Formula  Space group  System  Theory  Remark  Result  expt.
Co2Cr2O7  Fdd2  -  PBE+U  -  cell parameter a 8.616 angstrom; lattice constant b 20.01 angstrom; c lattice constant 6.672 angstrom  -
orthorhombic SmPr2Ni4Sn4  Immm  -  PBE  -  cell parameter a 4.522 angstrom; lattice constant b 7.008 angstrom; c lattice constant 14.65 angstrom  -
orthorhombic Mg3Zn5O8  Imm2  biaxial ε∥ = +1.5%, (010) plane  PBE  -  cell parameter a 6.687 angstrom; lattice constant b 7.793 angstrom; c lattice constant 8.020 angstrom; crystal density 4.194 g cm⁻³; mean NN distance 1.982 angstrom; shortest O nearest-neighbour distance 1.979 angstrom  -
NbMoGe2Si2  F222  -1.5% uniaxial strain along [100]  r2SCAN  -  cell parameter a 4.715 angstrom; lattice constant b 8.673 angstrom; c lattice constant 8.695 angstrom; crystal density 7.291 g cm⁻³; mean NN distance 2.554 angstrom; shortest Si nearest-neighbour distance 2.529 angstrom  -
orthorhombic GeSiO4  Cmmm  +2% axial strain in the [010] direction  PBE  -  cell parameter a 6.143 angstrom; lattice constant b 6.326 angstrom; c lattice constant 2.786 angstrom; crystal density 5.053 g cm⁻³; mean NN distance 1.827 angstrom; shortest Si nearest-neighbour distance 1.811 angstrom  -
CoPb2TeO6  Fm-3m  -  PBE  not the ground state  cell parameter a 8.064 angstrom; crystal density 8.826 g cm⁻³; mean NN distance 2.141 angstrom  a = 8.005 Å (diffraction), density 8.994 g/cm³ (cubic, single crystal, X-ray density from cell)
trigonal Na3Gd3WSi4  P3m1  -  PBE+U  -  cell parameter a 9.819 angstrom; c lattice constant 6.119 angstrom  -
monoclinic WMoC2O2  Cm  -1% axial strain in the [010] direction  PBE+D3(BJ)  -  cell parameter a 12.39 angstrom; lattice constant b 2.779 angstrom; c lattice constant 3.753 angstrom; crystal density 8.633 g cm⁻³; mean NN distance 1.624 angstrom; shortest W nearest-neighbour distance 2.088 angstrom  -
pre-perovskite PbTiO3  I4/m  -2% axial strain in the [001] direction  PBE  -  cell parameter a 12.82 angstrom; c lattice constant 3.718 angstrom; crystal density 6.588 g cm⁻³; mean NN distance 1.925 angstrom; shortest Ti nearest-neighbour distance 1.777 angstrom; largest Ti–ligand distance in the first coordination shell 1.937 angstrom  unstrained PbTiO3 (I4/m): a = 12.385, c = 3.82 Å (293 K, synchrotron powder diffraction); unstrained PbTiO3 (tetragonal, P4mm): density 7.94 g/cm³ (calculated from crystal structure)
orthorhombic RuOS  Pmn2_1  biaxial ε∥ = -0.8%, (001) plane  PBEsol  -  cell parameter a 3.292 angstrom; lattice constant b 5.152 angstrom; c lattice constant 4.185 angstrom; crystal density 6.977 g cm⁻³; mean NN distance 1.861 angstrom; shortest Ru nearest-neighbour distance 2.123 angstrom  -
orthorhombic WMo2Al  Ama2  -1.2% axial strain in the [001] direction  r2SCAN  -  cell parameter a 4.944 angstrom; lattice constant b 7.064 angstrom; c lattice constant 6.945 angstrom; crystal density 11.03 g cm⁻³; mean NN distance 2.543 angstrom; shortest Al nearest-neighbour distance 2.750 angstrom  -
tetragonal ScInN2  P4/mmm  -2% axial strain in the [110] direction  PBEsol  -  cell parameter a 3.195 angstrom; c lattice constant 4.632 angstrom; crystal density 6.595 g cm⁻³; mean NN distance 2.230 angstrom; shortest In nearest-neighbour distance 2.230 angstrom; largest In–ligand distance in the first coordination shell 2.316 angstrom  -
trigonal Sn6C5Ge  P3m1  under 4.5 GPa pressure  PBEsol  -  cell parameter a 3.559 angstrom; c lattice constant 18.43 angstrom; crystal density 6.941 g cm⁻³; mean NN distance 2.196 angstrom; average distance from the Sn site to the atoms in its nearest-neighbour shell 2.169 angstrom  -
trigonal Cd3SeTe2  P-3m1  under 4.5 GPa pressure  PBEsol  -  cell parameter a 4.051 angstrom; c lattice constant 10.10 angstrom; crystal density 7.768 g cm⁻³; mean NN distance 2.857 angstrom; shortest Te nearest-neighbour distance 2.919 angstrom; largest Te–ligand distance in the first coordination shell 2.936 angstrom  -
orthorhombic AgCuHgI4  P222  biaxial ε∥ = +1.6%, (100) plane  PBE  -  cell parameter a 6.156 angstrom; lattice constant b 6.524 angstrom; c lattice constant 6.641 angstrom; crystal density 5.477 g cm⁻³; mean NN distance 2.707 angstrom; shortest Cu nearest-neighbour distance 2.637 angstrom  -
tetragonal LaPd2Ge2  I4/mmm  -1.5% axial strain in the [001] direction  r2SCAN  -  cell parameter a 4.410 angstrom; c lattice constant 9.976 angstrom; crystal density 8.509 g cm⁻³; mean NN distance 2.676 angstrom; shortest La nearest-neighbour distance 3.329 angstrom; largest La–ligand distance in the first coordination shell 3.358 angstrom  unstrained LaPd2Ge2 (CeAl2Ga2 type, I4/mmm): a = 4.338, c = 10.063 Å